First-principles data

We ran HSE06@PBE on In<sub>2</sub>GaAlO<sub>6</sub> (space group No. 187) (+3% (11-20) biaxial strain, out-of-plane dimension fixed) and found that its calculated smallest direct gap is 2.926 eV.
In the lab, unstrained SiC (cubic, F-43m) shows a smallest direct gap of 6.0 eV (300 K). We ran PW91 on 4H-SiC (space group P63mc) (+0.75% biaxial strain in the (0001) plane) and found that its calculated smallest direct gap is 3.409 eV.
When SiO2 (P42/mnm) at ambient pressure is measured, the optical gap is 8.75 eV (single crystal, 290 K, optical absorption threshold). When SiO<sub>2</sub> (silica) (space group No. 141) (8 GPa) is calculated with PBE+D3(BJ), the calculated smallest direct gap is 7.271 eV.
We ran HSE06@PBE on HfZrO4 (space group Cmmm) (+6.75% shear strain between [100] and [010]) and found that its calculated smallest direct gap is 5.561 eV.
Experimentally, KTaO3 (Pm-3m) has a smallest direct gap of 4.15 eV (295 K, spectroscopic ellipsometry). We ran HSE06@PBE on KTaO3 (space group Pm-3m) and found that its calculated smallest direct gap is 4.510 eV.
We ran rSCAN on ordered Hf<sub>0.5</sub>Ti<sub>0.5</sub>O<sub>2</sub> (space group No. 119) ([110]–[001] shear strain: +2.25%) (remark: doubtful: the cells may differ in a second way, such as a distortion that only some of them made, so their differences needn't come from the stated change) and found that its calculated smallest direct gap is 3.162 eV.
When Mg3CdZn4O8 (space group Pm) is calculated with DFT-r2SCAN, the calculated smallest direct gap is 1.720 eV.
We ran DFT-HSE06 on GaSc<sub>2</sub>AlN<sub>4</sub> (space group No. 139) (6 GPa) and found that its calculated smallest direct gap is 1.915 eV.
Experiment gives MgO (Fm-3m) a band gap of 7.6 eV. When MgO (magnesium oxide) (space group No. 216) is calculated with PBE0, the calculated smallest direct gap is 5.903 eV.
Experiment gives Sc2O3 (Ia-3) at ambient pressure a band gap of 6.0 eV (approximate). We ran DFT-r2SCAN on Sc<sub>2</sub>O<sub>3</sub> (scandium oxide) (space group No. 167) (6 GPa) and found that its calculated smallest direct gap is 5.102 eV.
We ran GW (G0W0 from PBE) on ScIn<sub>2</sub>GaN<sub>4</sub> (space group No. 156) and found that its calculated smallest direct gap is 1.377 eV.
We ran DFT-PBE on RbKCl2 (space group P4/mmm) (-1.6% uniaxial strain along [001]) and found that its calculated smallest direct gap is 4.899 eV.
When La4TeS3O4 (space group Cm) is calculated with PW91, the calculated smallest direct gap is 1.684 eV.
When BaPbTi<sub>2</sub>O<sub>6</sub> (space group No. 38) is calculated with DFT-PBEsol, the calculated smallest direct gap is 2.398 eV.
When ordered WS<sub>1.75</sub>Se<sub>0.25</sub> (space group No. 156) is calculated with HSE06@PBE, the calculated smallest direct gap is 1.837 eV.
We ran revPBE on a two-dimensional crystal of MoSSe (under an in-plane biaxial strain of +4.8%) and found that its calculated smallest direct gap is 1.095 eV.